{"formula": "Zn3PAs", "sg": "Cmme", "xc": "PBE", "atomic volume [Å³ per atom]": 19.8}
{"formula": "monoclinic Sn₂Sc₂Se₅", "sg": "Cm, #8", "xc": "r²SCAN", "atomic volume [Å³ per atom]": 26.2}
{"formula": "ε-zirconium(II) hydride", "xc": "r²SCAN", "atomic volume [Å³ per atom]": 9.2, "observed": "volume = 9.09 Å³/atom (diffraction)"}
{"formula": "hexagonal Ti₂Al₃C₄", "sg": "P6₃/mmc, #194", "xc": "r²SCAN", "atomic volume [Å³ per atom]": 10.7}
{"formula": "Zr3O", "sg": "R-3c", "case": "+0.5% uniaxial strain along [0001]", "xc": "PET-MAD-S 1.6 (machine-learned potential)", "atomic volume [Å³ per atom]": 18.1, "observed": "unstrained Zr3O (R-3c): volume = 17.83 Å³/atom (diffraction)"}
{"formula": "tetragonal ordered Hf₀.₂₅Zr₀.₇₅O₂", "sg": "P4̄m2, #115", "case": "ε_[110] = +0.8%, uniaxial", "xc": "PBE", "atomic volume [Å³ per atom]": 11.5}
{"formula": "rhombohedral CrFe₃O₆", "sg": "R3, #146", "case": "biaxial ε_∥ = +1%, (0001) plane", "xc": "rigid-ion Morse (force field)", "atomic volume [Å³ per atom]": 9.7}
{"formula": "cubic ordered Sn₀.₂₅Si₀.₇₅C", "sg": "P4̄3m, #215", "case": "under 12 GPa", "xc": "PET-OMat-S (machine-learned potential)", "atomic volume [Å³ per atom]": 11.1}
{"formula": "tetragonal PbSnTe₂", "sg": "P4/mmm, #123", "xc": "r²SCAN", "atomic volume [Å³ per atom]": 33.7}
{"formula": "WC-type zirconium monosulfide", "sg": "P6̄m2, #187", "xc": "AM05", "atomic volume [Å³ per atom]": 17.3, "observed": "ZrS (P4/nmm): volume = 19.88 Å³/atom (diffraction)"}
{"formula": "tetragonal ordered Na₀.₅Li₀.₅H", "sg": "P4/mmm, #123", "xc": "PBE", "atomic volume [Å³ per atom]": 11.5}
{"formula": "trigonal ordered In₀.₇₅Ga₀.₂₅Te₀.₂₅Se₀.₇₅", "sg": "P3m1, #156", "case": "under 1 GPa", "xc": "PET-OMat-S+D3(BJ) (machine-learned potential)", "atomic volume [Å³ per atom]": 28.7}
{"formula": "trigonal ordered In₀.₇₅Ga₀.₂₅Se", "sg": "P3m1, #156", "case": "biaxial ε_∥ = -1%, (112̄0) plane", "xc": "MACE-MPA-0+D3(BJ) (machine-learned potential)", "atomic volume [Å³ per atom]": 28.5}
{"formula": "monoclinic Ti₃VSi₃Ge", "sg": "Pm, #6", "xc": "PET-OMat-S (machine-learned potential)", "atomic volume [Å³ per atom]": 14.9}
{"formula": "rhombohedral Ga₆AlP₃As₄", "sg": "R3m, #160", "xc": "PBE+D3", "atomic volume [Å³ per atom]": 22.1}
{"formula": "tetragonal HfNbO₄", "sg": "P4̄m2, #115", "xc": "BLYP", "atomic volume [Å³ per atom]": 11.6}